As1 F1 Pt1 (P3m1), at 2 GPa / vdW-DF-cx / volume: 16 Å³/atom
Ti (titanium) (Fm$\bar{3}$m), +0.8% uniaxial strain parallel to [110] / PBE / volume: 17 Å³/atom [lab value: unstrained Ti (P63/mmc): volume 17.66 Å³/atom (diffraction)]
cubic tungstia, -0.5% uniaxial strain parallel to [110] / PET-OMAD-S (machine-learned potential) / volume: 14 Å³/atom [lab value: unstrained WO3 (P21/c): volume 13.22 Å³/atom (diffraction)]
Al1 Ga2 N3 (R3), (0001) biaxial strain, ε = -1.2% / PET-OMat-S (machine-learned potential) / volume: 11 Å³/atom
PtHgPb (Imma) / PET-OMat-S (machine-learned potential) / volume: 23 Å³/atom
LiC6 (P6/mmm), -1.5% biaxial strain in the (0001) plane / GFN1-xTB (tight binding) / volume: 8 Å³/atom
ordered Sn$_{0.75}$Si$_{0.25}$O$_{2}$ (R$\bar{3}$) / optB88-vdW / volume: 11 Å³/atom
312 MAX phase Ti$_{3}$C$_{2}$Sn / PET-OMAD-S (machine-learned potential) / volume: 13 Å³/atom
Au (Fm-3m) / r²SCAN / volume: 18 Å³/atom [lab value: volume 16.88 Å³/atom (293 K, diffraction)]
InAl3O6 (R3), +0.75% biaxial strain in the (10-10) plane / PBEsol / volume: 10 Å³/atom
Cu1 Li2 Na1 Se4 Ti1 (P$\bar{4}$2m), (001) biaxial strain, ε = -1% / PBE / volume: 25 Å³/atom
hcp technetium (P6$_{3}$/mmc), +2.4% uniaxial strain parallel to [1$\bar{1}$00] / r²SCAN / volume: 14 Å³/atom [lab value: unstrained Tc (P63/mmc): volume 14.30 Å³/atom (diffraction)]
AgP$_{2}$ (silver diphosphide) (P2$_{1}$/c) / PBEsol / volume: 18 Å³/atom [lab value: volume 18.76 Å³/atom (diffraction)]
ordered In$_{0.5}$Ga$_{0.5}$P (Cm), (001) biaxial strain, ε = +0.5% / PET-OMat-S (machine-learned potential) / volume: 24 Å³/atom
ZrPtSi (Pnma) / MACE-MPA-0 (machine-learned potential) / volume: 17 Å³/atom [lab value: volume 16.17 Å³/atom (295 K, diffraction)]
μ-phase Ta$_{7}$Fe$_{6}$, without spin polarization / PBE / volume: 14 Å³/atom